First-principles data

[r2SCAN+rVV10] Sr5As2P6 (space group C2/m, #12), at 300 K: lattice thermal conductivity (a) = 2.9 W/(m K), lattice thermal conductivity (b) = 3.1 W/(m K), lattice thermal conductivity (c) = 3.2 W/(m K)
[r2SCAN+rVV10] gallium sulfide (GaS) (space group R-3m, #166), at 300 K: lattice thermal conductivity = 23 W/(m K), isotopically pure lattice thermal conductivity = 24 W/(m K), lattice thermal conductivity in 100 nm grains = 11 W/(m K), lattice thermal diffusivity = 14 mm²/s, isochoric heat capacity = 1.72 MJ/(m³ K), heat capacity weighted anharmonic linewidth percent of frequency = 0.53; vs measured: GaS (P63/mmc): thermal conductivity = 10 W/(m K) (single crystal, in the basal plane, 295 K, steady-state heat flow)
[r2SCAN] Dy3S2Cl5 (space group Pnma), at 300 K: lattice thermal conductivity = 0.97 W/(m K), isotopically pure lattice thermal conductivity = 0.98 W/(m K), lattice thermal conductivity in 100 nm grains = 0.84 W/(m K), lattice thermal diffusivity = 0.58 mm²/s, isochoric heat capacity = 1.67 MJ/(m³ K), heat capacity weighted anharmonic linewidth percent of frequency = 3.7
[r2SCAN] palladium tin sulfide (PdSnS) (space group P213, #198), at 600 K: lattice thermal conductivity = 5.7 W/(m K), isotopically pure lattice thermal conductivity = 5.7 W/(m K), lattice thermal conductivity in 100 nm grains = 3.3 W/(m K), lattice thermal diffusivity = 2.7 mm²/s, isochoric heat capacity = 2.08 MJ/(m³ K), heat capacity weighted anharmonic linewidth percent of frequency = 1.5
[r2SCAN] Gd3MnAlS7 (space group P63), at 600 K: lattice thermal conductivity = 0.99 W/(m K), isotopically pure lattice thermal conductivity = 1.0 W/(m K), lattice thermal conductivity in 100 nm grains = 0.83 W/(m K), lattice thermal diffusivity = 0.52 mm²/s, isochoric heat capacity = 1.91 MJ/(m³ K), heat capacity weighted anharmonic linewidth percent of frequency = 5.3
[r2SCAN+U] zircon-type CeVO4, at 300 K: lattice thermal conductivity (a) = 6.9 W/(m K), lattice thermal conductivity (b) = 6.9 W/(m K), lattice thermal conductivity (c) = 9.8 W/(m K)
[r2SCAN] BaMgB2O5 (space group P21/c, #14), at 300 K: lattice thermal conductivity = 1.8 W/(m K), isotopically pure lattice thermal conductivity = 1.9 W/(m K), lattice thermal conductivity in 100 nm grains = 1.5 W/(m K), lattice thermal diffusivity = 0.86 mm²/s, isochoric heat capacity = 2.14 MJ/(m³ K), heat capacity weighted anharmonic linewidth percent of frequency = 2.8
[r2SCAN] Ba2Ta2TeO10 (space group Pbca, #61), at 600 K: lattice thermal conductivity (a) = 1.8 W/(m K), lattice thermal conductivity (b) = 0.98 W/(m K), lattice thermal conductivity (c) = 1.5 W/(m K)
[r2SCAN+rVV10] chromium titanium sulfide (CrTi2S6) (space group C2/m, #12), at 300 K (remark: metallic, and in good metals electrons carry most of the heat; the lattice part leaves out scattering by electrons, so may be too high): lattice thermal conductivity (a) = 6.9 W/(m K), lattice thermal conductivity (b) = 14 W/(m K), lattice thermal conductivity (c) = 5.3 W/(m K)
[r2SCAN] Ca2PF (space group Pmmn, #59), at 600 K: lattice thermal conductivity (a) = 3.1 W/(m K), lattice thermal conductivity (b) = 3.8 W/(m K), lattice thermal conductivity (c) = 2.6 W/(m K)
[r2SCAN+U] perovskite YTiO3 (space group Pnma), at 600 K: lattice thermal conductivity = 3.2 W/(m K), isotopically pure lattice thermal conductivity = 3.2 W/(m K), lattice thermal conductivity in 100 nm grains = 2.7 W/(m K), lattice thermal diffusivity = 0.97 mm²/s, isochoric heat capacity = 3.34 MJ/(m³ K), heat capacity weighted anharmonic linewidth percent of frequency = 4.3
[r2SCAN] silver indium tungsten oxide (AgInW2O8) (space group P2/c, #13), at 300 K: lattice thermal conductivity = 2.2 W/(m K), isotopically pure lattice thermal conductivity = 2.2 W/(m K), lattice thermal conductivity in 100 nm grains = 1.9 W/(m K), lattice thermal diffusivity = 0.90 mm²/s, isochoric heat capacity = 2.49 MJ/(m³ K), heat capacity weighted anharmonic linewidth percent of frequency = 2.2